[GGA-PBEsol] fcc iridium (Fm-3m), +1.8% shear, axes [001] and [110]: near-Fermi-level density of states (DOS, window half-width ≈ 0.2 eV) = 0.895 states/eV per atom, average Fermi velocity = 7.983 10⁵ m/s, ħω_p (directional average) = 10.78 eV, bulk resistivity × MFP, directional mean = 3.655 10⁻¹⁶ Ω m², energy relative to the unstrained structure = 4.149 meV atom⁻¹, shear stress σs = 5.277 GPa; vs measured: Ir (Fm-3m): product of resistivity and mean free path = 3.8 10⁻¹⁶ Ω m² (film, 295 K, by Fuchs' model, Fuchs-Sondheimer fit of resistivity against thickness)
[GGA-PBEsol] GaBAs2 (R3m): Debye temperature from elastic constants = 437.4 K
[GGA-PBEsol] TiZrHf2N4 (I-4m2) (remark: without LO-TO splitting): highest Γ-point phonon frequency = 561 cm⁻¹
[DFT-LDA] AgMo (P4/nmm): E_f = 0.4 eV per atom